Simulation summary

At the r²SCAN level, orthorhombic MnRhGe [Pnma, no. 62] shows a largest local moment of 3.89 μ_B, a magnetisation μ0M of 1.02 T, a magnitude of the spin polarization at the Fermi level of 3 % and a min(E_non-FM) − EFM of 26 meV per magnetic atom. According to r²SCAN, V4Mo2ZnSn [Pmmm] (remark: the magnetic order is undecided) has a largest local moment of 1.08 μ_B, a magnetisation μ0M of 0.00 T, a magnitude of the spin polarization at the Fermi level of 0.0 % and a min(E_non-FM) − EFM of -11.6 meV per magnetic atom. At the HSE level, distorted infinite-layer CaFeO2 shows a largest local moment of 3.36 μ_B, a magnetisation μ0M of 0.00 T and a min(E_non-FM) − EFM of -217 meV per magnetic atom. According to r²SCAN, orthorhombic VFeP [Pnma, no. 62] has a largest local moment of 0.66 μ_B, a magnetisation μ0M of 0.00 T, a magnitude of the spin polarization at the Fermi level of 0.0 % and a min(E_non-FM) − EFM of -7 meV per magnetic atom. At the r²SCAN level, Heusler Co2MnSb shows a largest local moment of 3.60 μ_B, a magnetisation μ0M of 1.31 T, a magnitude of the spin polarization at the Fermi level of 100 % and a min(E_non-FM) − EFM of 210 meV per magnetic atom. According to r²SCAN, Fe2N [Pnnm] has a largest local moment of 2.60 μ_B, a magnetisation μ0M of 0.00 T, a magnitude of the spin polarization at the Fermi level of 0.0 % and a min(E_non-FM) − EFM of -27 meV per magnetic atom. Measurements on Fe2N (Pbcn) find an ordered moment of 0.06 μB (for Fe, average moment per Fe). Measurements on Fe2N (ζ, Pbcn) find a saturation moment per atom of 0.033 μB. According to r²SCAN, tetragonal LiNbAl2 [I4/mmm, no. 139] has a largest local moment of 0.97 μ_B, a magnetisation μ0M of 0.28 T, a magnitude of the spin polarization at the Fermi level of 9 % and a min(E_non-FM) − EFM of 39 meV per magnetic atom. At the r2SCAN+U level, cubic perovskite SrCrO3 shows a largest local moment of 1.72 μ_B, a magnetisation μ0M of 0.00 T, a magnitude of the spin polarization at the Fermi level of 0.0 % and a min(E_non-FM) − EFM of -44 meV per magnetic atom. Measurements on SrCrO3 (tetragonal perovskite, P4/mmm) find an ordered moment of 0.8 μB (for Cr, minority tetragonal phase). According to r²SCAN, rhombohedral Sr6PtAs [R-3, no. 148] has a largest local moment of 0.06 μ_B, a magnetisation μ0M of 0.04 T, a magnitude of the spin polarization at the Fermi level of 22 % and a min(E_non-FM) − EFM of 7 meV per magnetic atom. At the r²SCAN level, tetragonal Tc4CoAl2Ge [P4/mmm, no. 123] (remark: the magnetic order is undecided) shows a largest local moment of 0.67 μ_B, a magnetisation μ0M of 0.00 T, a magnitude of the spin polarization at the Fermi level of 0.0 % and a min(E_non-FM) − EFM of -1.3 meV per magnetic atom. According to r²SCAN, orthorhombic CoTe2 has a largest local moment of 1.17 μ_B, a magnetisation μ0M of 0.17 T, a magnitude of the spin polarization at the Fermi level of 100 % and a min(E_non-FM) − EFM of 86 meV per magnetic atom. According to HSE, rhombohedral YNi2ScO6 [R3, no. 146] has a largest local moment of 1.64 μ_B and a magnetisation μ0M of 0.00 T. According to r²SCAN, ZrNbZn4 [F-43m] has a largest local moment of 0.88 μ_B, a magnetisation μ0M of 0.00 T, a magnitude of the spin polarization at the Fermi level of 0.0 % and a min(E_non-FM) − EFM of -44 meV per magnetic atom. At the r²SCAN level, rhombohedral NpB2C [R-3m, no. 166] shows a largest local moment of 3.07 μ_B, a magnetisation μ0M of 0.00 T, a magnitude of the spin polarization at the Fermi level of 0.0 % and a min(E_non-FM) − EFM of -44 meV per magnetic atom. In experiments on it, the ordered moment is 0.3 μB (for Np, 4 K, 237Np Mössbauer spectroscopy). At the r2SCAN+rVV10 level, cubic Ca3SnN [Pm-3m, no. 221] shows a largest local moment of 0.20 μ_B, a magnetisation μ0M of 0.04 T, a magnitude of the spin polarization at the Fermi level of 34 % and a min(E_non-FM) − EFM of 6.8 meV per magnetic atom. According to r²SCAN, trigonal TiTa2 [P-3m1, no. 164] has a largest local moment of 0.43 μ_B, a magnetisation μ0M of 0.00 T, a magnitude of the spin polarization at the Fermi level of 0.0 % and a min(E_non-FM) − EFM of -8.8 meV per magnetic atom. According to r²SCAN, rhombohedral La3Ni2Ge2P [R-3m, no. 166] (remark: the magnetic order is undecided) has a largest local moment of 0.17 μ_B, a magnetisation μ0M of 0.03 T, a magnitude of the spin polarization at the Fermi level of 45 % and a min(E_non-FM) − EFM of 2 meV per magnetic atom. At the r2SCAN+rVV10 level, orthorhombic CsPa2S6 [Immm, no. 71] (remark: the magnetic order is undecided) shows a largest local moment of 0.51 μ_B, a magnetisation μ0M of 0.06 T, a magnitude of the spin polarization at the Fermi level of 73 % and a min(E_non-FM) − EFM of 0.0 meV per magnetic atom. At the r2SCAN+rVV10 level, LiMnBi [P4/nmm] shows a largest local moment of 4.31 μ_B, a magnetisation μ0M of 0.00 T and a min(E_non-FM) − EFM of -262 meV per magnetic atom. At the HSE level, KLiCuF5 [Amm2] shows a largest local moment of 1.27 μ_B and a magnetisation μ0M of 0.00 T. At the r²SCAN level, Cu2CoSiS4 [I-42m] shows a largest local moment of 2.28 μ_B, a magnetisation μ0M of 0.00 T and a min(E_non-FM) − EFM of -26 meV per magnetic atom. According to r2SCAN+U, rhombohedral La2NiMnO6 has a largest local moment of 2.73 μ_B, a magnetisation μ0M of 0.50 T and a min(E_non-FM) − EFM of 25 meV per magnetic atom. Experimentally, La2NiMnO6 (P21/c) has a saturation moment per atom of 0.424 μB (polycrystal, magnetisation at 5 K and 5 T). Experimentally, La2NiMnO6 (double perovskite) has an ordered moment of 3 μB (ceramic, for Mn, neutron diffraction). According to r²SCAN, triclinic Ta3Co2Ru4B6 [P1, no. 1] has a largest local moment of 0.17 μ_B, a magnetisation μ0M of 0.03 T, a magnitude of the spin polarization at the Fermi level of 20 % and a min(E_non-FM) − EFM of 1 meV per magnetic atom. According to r2SCAN+rVV10, tetragonal CrSCl [I41md, no. 109] has a largest local moment of 2.79 μ_B, a magnetisation μ0M of 0.60 T and a min(E_non-FM) − EFM of 36 meV per magnetic atom. According to vdW-DF3-opt2, rhombohedral Ti2S3 [R3m, no. 160] (remark: the magnetic order is undecided) has a largest local moment of 0.44 μ_B, a magnetisation μ0M of 0.17 T, a magnitude of the spin polarization at the Fermi level of 46 % and a min(E_non-FM) − EFM of 0.0 meV per magnetic atom. At the r²SCAN level, NiMnF6 [R-3] shows a largest local moment of 2.51 μ_B, a magnetisation μ0M of 0.64 T and a min(E_non-FM) − EFM of 1 meV per magnetic atom. Experiment gives it a saturation moment per atom of 0.569 μB (LiSbF6 type, 4.2 K, magnetization vs 1/H). At the r²SCAN level, monoclinic Ag2NiO2 [C2/m, no. 12] (remark: the magnetic order is undecided) shows a largest local moment of 0.89 μ_B, a magnetisation μ0M of 0.00 T, a magnitude of the spin polarization at the Fermi level of 0.0 % and a min(E_non-FM) − EFM of -1 meV per magnetic atom. According to r²SCAN, orthorhombic ZrBe [Cmcm, no. 63] (remark: the magnetic order is undecided) has a largest local moment of 0.23 μ_B, a magnetisation μ0M of 0.21 T, a magnitude of the spin polarization at the Fermi level of 2 % and a min(E_non-FM) − EFM of 0.0 meV per magnetic atom. At the r²SCAN level, orthorhombic Li2IrCu [Pmmm, no. 47] (remark: the magnetic order is undecided) shows a largest local moment of 0.25 μ_B, a magnetisation μ0M of 0.06 T, a magnitude of the spin polarization at the Fermi level of 7 % and a min(E_non-FM) − EFM of 0.0 meV per magnetic atom. At the r²SCAN level, tetragonal Y2Rh3PdPb2 [P-4m2, no. 115] shows a largest local moment of 0.44 μ_B, a magnetisation μ0M of 0.08 T, a magnitude of the spin polarization at the Fermi level of 5 % and a min(E_non-FM) − EFM of 5.3 meV per magnetic atom. At the r2SCAN+rVV10 level, cubic ThHO [F-43m, no. 216] (remark: the magnetic order is undecided) shows a largest local moment of 0.09 μ_B, a magnetisation μ0M of 0.13 T and a magnitude of the spin polarization at the Fermi level of 23 %. At the r²SCAN level, C15 CaIr2 shows a largest local moment of 0.24 μ_B, a magnetisation μ0M of 0.10 T, a magnitude of the spin polarization at the Fermi level of 2 % and a min(E_non-FM) − EFM of 5 meV per magnetic atom.